Simulation summary

MgPb$_3$Se$_4$ in Pm-3m by DFT (LDA) => bulk modulus B 60 GPa
Fe$_3$Ag in Pm-3m by MACE-MPA-0 (machine-learned potential) => bulk modulus B 154 GPa
O3-NaRhO$_2$ in R-3m by mBJ => calculated minimum direct band gap 2.985 eV [expt.: band gap 1.8 eV (298 K, UV-vis diffuse reflectance)]
rock-salt PbSe in Fm-3m by HSE06@PBE => calculated band-gap energy 0.64 eV [expt.: band gap 0.27 eV (cubic, 300 K)]
PbAs$_2$O$_6$ in P-31m by revTPSS => calculated minimum direct band gap 2.705 eV
wurtzite AlN in P63mc, +3% uniaxial strain along [11-20] by MEAM (force field) => strain energy 3.193 meV per atom, uniaxial stress (+ tensile, − compressive) 2.713 GPa
MoNbSi in P3m1 by DFT (PBEsol) => elastic stiffness c13 176.8 GPa, elastic stiffness c33 258.9 GPa, elastic stiffness c44 63.18 GPa, polarization-averaged intraband plasma energy 5.987 eV, in-plane Drude plasma frequency 6.059 eV, intraband plasma frequency ω$_p$ (E ∥ c) 5.840 eV
B2 ZrRu in Pm-3m, +1.5% biaxial strain in the (001) plane by DFT (PBEsol) => density of states N(E) averaged over approximately E$_F$ ± 0.2 eV 0.311 states/eV per atom, polarization-averaged intraband plasma energy 4.803 eV, in-plane Drude plasma frequency 4.773 eV, intraband plasma frequency ω$_p$ (E ∥ c) 4.861 eV, orientation-averaged ρλ product 16.55 10⁻¹⁶ Ω m², in-plane ρλ product 16.71 10⁻¹⁶ Ω m²
Sr$_2$CaNBi in P4/mmm by DFT (PBEsol) => elastic Debye temperature θ$_D$ 304.1 K
hexagonal ZnTe in P6$_3$mc, 4.5 GPa by DFT (LDA) => calculated band-gap energy 1.62 eV [expt.: ZnTe (P63mc): band gap 2.3 eV (nanostructure, micro-photoluminescence of single nanowires at room temperature)]
PtCu$_2$Al in P-3m1 by EAM (force field) => Hill-averaged shear modulus G$_H$ 24.52 GPa, Young's modulus (Voigt–Reuss–Hill average) 67.62 GPa, elastic stiffness c11 166.4 GPa, elastic stiffness c12 115.3 GPa, elastic stiffness c13 59.09 GPa, elastic stiffness c33 99.20 GPa
zincblende GaSb, +1.5% uniaxial strain parallel to [111] by DFT (PBEsol) => Hill-averaged shear modulus G$_H$ 30.48 GPa, Young's modulus (Voigt–Reuss–Hill average) 75.71 GPa, strain energy 1.604 meV per atom, uniaxial stress (+ tensile, − compressive) 1.341 GPa, Hill-averaged Poisson ratio 0.242, polycrystalline longitudinal sound velocity 4.024 km/s [expt.: unstrained GaSb (F-43m): shear modulus 34.2 GPa (isotropic average of measured elastic constants), longitudinal speed of sound 4.26 km/s (298 K); unstrained GaSb (sphalerite, F-43m): Poisson's ratio 0.3; unstrained GaSb (zincblende, F-43m): Young's modulus 88 GPa (isotropic polycrystal average)]